rev-vdW-DF2 gives AsLa2Se (I41/amd, #141) a calculated energy band gap of 0.00 eV.
HSE predicts that the (001) face of LaO (I-43m, #217) (t_film = 11.1 Å) has a calculated energy band gap of 0.00 eV. As measured, bulk LaO (NaCl type, Fm-3m) has a band gap of 0 eV (metallic, no gap).
GGA-PBEsol predicts that Cu3Au5 (Amm2) has a calculated energy band gap of 0.00 eV.
HSEsol predicts that CuNiSc (Cmcm, #63) has a calculated energy band gap of 0.00 eV.
GGA-PBEsol gives AlGaIn2NP3 (Cm, #8) a calculated energy band gap of 0.00 eV.
HSE gives Ga4ScZr (Imm2, #44) a calculated energy band gap of 0.00 eV.
HSE gives Cr2MnO8Ti (Cm, #8) a calculated energy band gap of 1.58 eV.
HSE gives the (110) face of O4RhSb (I41md, #109) (t_film = 11.6 Å) a calculated energy band gap of 2.21 eV.
vdW-DF2 predicts that a (10-10)-oriented slab of CoFe3Ta2 (roughly 12 angstroms thick, using the ordered phase's crystallographic axes, outermost iron atoms replaced by ruthenium) has a calculated energy band gap of 0.00 eV.
HSE12 gives Al2SeSTe (Cc) a calculated energy band gap of 3.71 eV.
r²SCAN predicts that InNiTiZn (F-43m, #216) has a calculated energy band gap of 0.00 eV.
HISS gives the (110) face of GaO4Ta (Pnc2, #30) (t_film = 8.5 Å) a calculated energy band gap of 5.89 eV. When bulk GaO4Ta (P2/c) is measured, the band gap is 4.61 eV (powder, diffuse reflectance).
r²SCAN gives the (100) face of InO3Y (Pnma, #62) (t_film = 5.8 Å) a calculated energy band gap of 2.37 eV. Experimentally, bulk InO3Y (P63cm) has a band gap of 3.8 eV (powder, diffuse reflectance edge).
GGA-PBEsol gives the (010) surface of WAlO4 (Cmmm) (10.0 Å film) a calculated energy band gap of 0.00 eV.
r²SCAN gives ZnCd2Hg4STe6 (Cm) a calculated energy band gap of 0.17 eV.
HSE predicts that the (010) surface of HgZnS2 (Pna21) (11.9 Å film) has a calculated energy band gap of 2.32 eV.